Mg2Ge, (111) film, about 11 Å thick, with Be for the outermost Mg by PBE → electron affinity 4.5 eV
ScGaN$_{2}$ (10$\bar{1}$0) in R$\bar{3}$m, #166, 5.4 Å film by PBE (remark: doubtful: the cells may differ in a second way, such as a distortion that only some of them made, so their differences needn't come from the stated change) → electron affinity 2.7 eV
GaTe, neutral Te vacancy defect in a sheet, under +2.4% of biaxial strain in its plane, 36-atom cell by LDA (remark: doubtful) → electron affinity 4.7 eV
Al$_{3}$P$_{2}$As (010) in Imm2, #44, 5.9 Å film by PBE0@PBE → electron affinity 4.7 eV
Al$_{2}$AsSb (11$\bar{2}$0) in R3m, #160, 8.4 Å film by r2SCAN+rVV10 → electron affinity 4.1 eV
Pb$_{4}$S$_{3}$Se (11$\bar{2}$0) in R$\bar{3}$m, #166, 10.7 Å film by r²SCAN → electron affinity 4.2 eV
WSeTe in P63mc, sheet, 3 layers by rVV10 (remark: doubtful) → electron affinity 3.4 eV
rutile TiO2 in P42/mnm, (100) surface, 4.6 Å film by optB86b-vdW → electron affinity 5.0 eV [measured: TiO2 (rutile, P42/mnm): electron affinity 4 eV (single crystal, derived from Au barrier height, assuming effective mass 9 m0, Au Schottky barrier)]
MoWSe$_{4}$ in C2/m, #12, two-dimensional structure, 1 layer by PBE → electron affinity 3.7 eV
InGaSe2 in Pm, sheet, 1 layer by PBE+D3(BJ) → electron affinity 4.2 eV
InGa$_{3}$Se$_{4}$ in Cm, #8, two-dimensional structure, 2 layers by HSE06@PBE (remark: doubtful) → electron affinity 3.9 eV
SnO$_{2}$ (100) in I4/m, #87, 5.4 Å film by PBE+D3 → electron affinity 7.0 eV [measured: SnO2 (P42/mnm): electron affinity 4.8 eV]
In$_{2}$AlP$_{2}$As (010) in Imm2, #44, 12.4 Å film by RPBE → electron affinity 3.8 eV
AlSb in F-43m, (110) surface, 4.4 Å film by LDA → electron affinity 3.9 eV [measured: electron affinity 3.6 eV ((110) face, photoelectric threshold minus the band gap)]
SrCu$_{2}$O$_{3}$ (100) in Cmmm, #65, 8.0 Å film by revPBE → electron affinity 4.0 eV
ZrS2 in P-3m1, sheet, 5 layers by PBE+D3(BJ) → electron affinity 5.4 eV
α-quartz SiO$_{2}$ (0001) in P3$_{2}$21, #154, 7.3 Å film by WC → electron affinity 4.3 eV [measured: SiO2 (phase not stated): electron affinity 0.9 eV]
InS, two-dimensional structure by PBEsol → electron affinity 4.8 eV
In2GaAl2As5 in Cm, (010) surface, 6.2 Å film by PBEsol → electron affinity 4.8 eV
WSSe in Cm, #8, two-dimensional structure, 1 layer by r2SCAN+D3(BJ) → electron affinity 3.7 eV
Zn$_{2}$SSe (11$\bar{2}$0) in R3m, #160, 7.9 Å film by HSE06@PBE → electron affinity 3.5 eV
Bi$_{2}$Te$_{3}$ in R$\bar{3}$m, #166, two-dimensional structure, 1 layer by LDA → electron affinity 4.6 eV [measured: Bi2Te3 (R-3m): electron affinity 5.2 eV]
MgZnBr4 in C2/m, sheet, 3 layers by LDA → electron affinity 4.1 eV
cubic AlAs (110), 8.1 Å film by LDA → electron affinity 4.5 eV [measured: AlAs (zincblende, F-43m): electron affinity 3.5 eV (298 K)]
ZrO$_{2}$, (001) slab, about 8 Å thick by SCAN → electron affinity 3.1 eV
CdHg2ZnS4 in Cm, (010) surface, 8.2 Å film by HSE06@PBE → electron affinity 4.4 eV
BiSbSe2Te in R3m, sheet, 2 layers by r2SCAN+D3(BJ) → electron affinity 4.7 eV
Ga$_{4}$SeS$_{3}$, two-dimensional structure by WC (remark: doubtful) → electron affinity 3.8 eV
orthorhombic GdScO$_{3}$ (001), 5.4 Å film by PBEsol → electron affinity 2.9 eV
Na$_{3}$ClI$_{2}$ (11$\bar{2}$0) in P$\bar{3}$m1, #164, 8.8 Å film by PBE → electron affinity 2.4 eV
ScAlN$_{2}$ (110) in P4/mmm, #123, 15.0 Å film by r²SCAN → electron affinity 2.2 eV
In4AlP3Sb2 in R3m, (010) surface, 6.4 Å film by PBEsol → electron affinity 4.7 eV